Simulation summary

Calculations on Zn<sub>6</sub>PdCa<sub>12</sub> in Im-3 with DFT (r2SCAN) yield an asymmetry parameter of the electric field gradient at Zn of 0.79, an abs(C<sub>Q</sub>) for Zn of 9.23 MHz and a highest pure quadrupole resonance frequency of zinc of 2.53 MHz. Calculations on Zr8C4N3 in C2/m with DFT (r2SCAN) yield an interband part of Im ε(ω) at a photon energy of 0.5 eV of 38, an interband part of Im ε(ω) at a photon energy of 0.75 eV of 33, an interband part of Im ε(ω) at a photon energy of 1 eV of 30, an interband part of Im ε(ω) at a photon energy of 1.25 eV of 22, an interband part of Im ε(ω) at a photon energy of 1.5 eV of 16 and an interband part of Im ε(ω) at a photon energy of 2 eV of 15. With DFT (r2SCAN), we obtain for AgFrGeO<sub>3</sub> in C2/m an O 2p electron count per atom (filled states) of 5.0 and an oxygen 2p band centre (filled states only, valence band top at zero) of -2.90 eV. With r²SCAN+rVV10, we obtain for C<sub>8</sub>H<sub>11</sub>Cl<sub>2</sub>CuN<sub>2</sub> in P-1 a stiffness matrix element C<sub>24</sub> of 3.7 GPa, a stiffness matrix element C<sub>25</sub> of -2.0 GPa, a stiffness matrix element C<sub>26</sub> of 7.0 GPa, a stiffness matrix element C<sub>34</sub> of 2.9 GPa, a stiffness matrix element C<sub>35</sub> of -2.3 GPa and a stiffness matrix element C<sub>36</sub> of 0.0 GPa. With DFT (r2SCAN), we obtain for AgPtMg<sub>3</sub> in Cmcm an interband part of Im ε(ω) at a photon energy of 0.5 eV of 100, an interband part of Im ε(ω) at a photon energy of 0.75 eV of 56, an interband part of Im ε(ω) at a photon energy of 1 eV of 26, an interband part of Im ε(ω) at a photon energy of 1.25 eV of 14, an interband part of Im ε(ω) at a photon energy of 1.5 eV of 11 and an interband part of Im ε(ω) at a photon energy of 2 eV of 11. Calculations on Mn<sub>2</sub>Sr<sub>3</sub>O<sub>7</sub> in I4/mmm with r²SCAN+U yield an E(VB) − E(VB−1) in the spin channel of the valence-band maximum of 0.00 eV. With r²SCAN shifted to the HSE06 gap, we obtain for KBiNO<sub>3</sub>Cl<sub>3</sub> in P2<sub>1</sub>/c a refractive index at 589 nm for light polarized along b of 1.87, a n(589 nm) at 14° from the a axis of 1.90 and a principal refractive index at 589 nm (axis inclined 27° to c) of 1.93. Calculations on Na<sub>2</sub>SiN<sub>2</sub> in Pbcn with DFT (r2SCAN) yield a computed min. direct gap of 2.97 eV. With DFT (r2SCAN), we obtain for FeCr<sub>2</sub>B<sub>2</sub> in P4/mbm a stiffness matrix element C<sub>11</sub> of 521 GPa, a stiffness matrix element C<sub>12</sub> of 161 GPa, a stiffness matrix element C<sub>13</sub> of 172 GPa, a stiffness matrix element C<sub>33</sub> of 487 GPa, a stiffness matrix element C<sub>44</sub> of 260 GPa and a stiffness matrix element C<sub>66</sub> of 212 GPa. Calculations on PdRb<sub>2</sub>F<sub>4</sub> in P4/mmm with DFT (r2SCAN) yield a computed bandgap of 2.07 eV. Calculations on Mn<sub>3</sub>O<sub>6</sub>H<sub>2</sub> in C2/m with hybrid DFT (HSE06) yield a highest Mn on-site moment magnitude within atom-centered spheres of 3.30 Bohr magnetons. When KTaO3 (Pm-3m) is measured, the smallest direct gap is 4.35 eV (single crystal, spectroscopic ellipsometry) and the band gap is 3.5 eV (n-type). Calculations on KTaO3 in Pm-3m with GW (G0W0 from r²SCAN) yield a computed min. direct gap of 4.61 eV, a quasiparticle renormalization factor Z at the VBM of 0.75, a QP weight at the CBM of 0.81, a computed E<sub>g</sub>^SOC of 3.76 eV and a computed direct gap E<sub>g</sub>,dir with spin-orbit coupling included of 4.40 eV.